formula	space group	system	experiment	theory	calculated lowest direct band-gap energy E_dir [eV]
cubic AlGa3N4	P-43m	uniaxial [001] strain of +0.8%	AlGa3N4 (alloy, P63mc): band gap = 3.95 eV (film, 106 nm, 300 K, spectroscopic ellipsometry)	HSE06	3.603
anatase-type ZrO2	I4_1/amd	-	ZrO2 (monoclinic, P21/c): smallest direct gap = 5.3 eV (electron energy loss spectroscopy)	LDA	4.121